DFT results

Task: estimate the MS-B86bl result for MoCu2 (space group P4/mmm) (remark: doubtful).
Answer: mean Fermi velocity 4.693 10⁵ m/s

Task: estimate the BLYP result for Ti2Ga (space group I4/mmm) (remark: doubtful: it includes the strain energy of another functional's geometry).
Answer: formation energy -0.25 eV/atom
Experiment gives Ti2Ga (P63/mmc) a formation enthalpy of -117 kJ/mol (powder, 298 K, direct synthesis calorimetry).

Task: estimate the HSE06 result for TaWSe2Te2 (space group P3m1).
Answer: calculated band gap 0.00 eV

Task: estimate the r2SCAN result for Ru3CuAl2 (space group P3m1) (on the lattice of Ag3CuAl2).
Answer: density of states within about 0.2 eV of the Fermi level 0.903 states/eV per atom, Drude plasma energy (mean over directions) 3.891 eV, Drude plasma energy (in the basal plane) 4.417 eV, Drude plasma energy (along c) 2.531 eV, resistivity times mean free path, ρλ (mean over directions) 11.33 10⁻¹⁶ Ω m² and resistivity times mean free path, ρλ (in the basal plane) 8.481 10⁻¹⁶ Ω m²

Task: estimate the r2SCAN result for Hf2NSe (space group P6_3/mmc).
Answer: resistivity from phonons at 300 K (in the basal plane) 33.61 μΩ cm, resistivity from phonons at 300 K (along c) 57.78 μΩ cm, electron-phonon coupling constant λ 0.856 and electrons' mean free path at 300 K 3.377 nm

Task: estimate the r2SCAN result for BaCaZn2Sn2 (space group P-3m1) (remark: without LO-TO splitting).
Answer: highest zone-center phonon frequency 187 cm-1

Q: What does r2SCAN give for Co2NiIn3 (space group P4/mmm)?
A: The density of states within about 0.4 eV of the Fermi level is 0.605 states/eV per atom, the spin polarisation near the Fermi level is -34.83 %, the highest zone-centre vibration of the computed cell is 212.7 cm⁻¹ and the largest spin moment on one atom is 1.085 μB.

Task: estimate the HSE06 result for Ge4RuP4 (space group P1) (+3% biaxial strain in the (001) plane).
Answer: volume 18.8 Å³/atom

Task: estimate the optB88-vdW result for orthorhombic copper germanium selenide (space group Imm2).
Answer: density of states within about 0.2 eV of the Fermi level 0.151 states/eV per atom

Task: estimate the LDA result for SrAuP (space group P-6m2).
Answer: density of states within about 0.2 eV of the Fermi level 0.296 states/eV per atom and mean Fermi velocity 4.126 10⁵ m/s

Q: What does PBEsol give for LaZn2Al2 (space group I4/mmm)?
A: The volume is 19.3 Å³/atom.
When it is measured, the volume is 20.29 Å³/atom (diffraction).

Q: What does PET-MAD-S 1.6 (machine-learned potential) give for GeNbSi2C3Sn (space group Cm)?
A: The shear modulus (Hill average) is 57.33 GPa, the Young's modulus (Hill average) is 151.1 GPa, the Poisson's ratio (Hill average) is 0.318, the longitudinal speed of sound in a polycrystal is 6.495 km/s, the transverse speed of sound in a polycrystal is 3.357 km/s and the elastic Debye temperature is 450.1 K.